compound; symmetry; system; method; result; observed
(001) baddeleyite-type HfO2 surface; -; 5.2 Å film; PBE; E_surf 1.24 J/m²; -
hcp Sr; P63/mmc; -; PBEsol; "cell length a 4.175 Å; cell length c 6.924 Å; crystal density 2.784 g/cm3; average distance from each atom to its closest neighbor 4.175 Å; smallest interatomic separation 4.175 Å"; a = 4.32, c = 7.06 Å (hcp, higher-temperature allotrope), density = 2.55 g/cm³ (hcp, 521 K, X-ray)
orthorhombic Rb2Bi3; No. 69; -; LDA; N(E) within ~0.4 eV of EF 0.421 states/eV per atom; -
(110) tetragonal CoNiAl2 surface; No. 123; 8.0 Å film; LDA; work function φ 4.93 eV; -
SrAl4; I4/mmm; (100) surface, 13.2 Å film; r2SCAN; work function φ 3.65 eV; SrAl4 (body-centred tetragonal, I4/mmm): work function = 3.05 eV (film, (001) face, UPS secondary electron cutoff)
Zn4ZrP2As2; P4/mmm; -; LDA; "elastic stiffness coefficient c33 185.7 GPa; elastic stiffness coefficient c44 25.76 GPa"; -
trigonal W2Ti2C3Si; No. 164; niobium substitutional on tungsten (3-fold site), 8.33% Nb; r2SCAN; "cell length a 3.076 Å; cell length c 22.55 Å; doped-site bond distance d_avg, averaged over the 3 nearest neighbours 2.179 Å; relative variation of the volume per atom 0.383 %"; -
GaAlSb2; Cm; -; PET-OMAD-S (machine-learned potential); bulk modulus B 48 GPa; -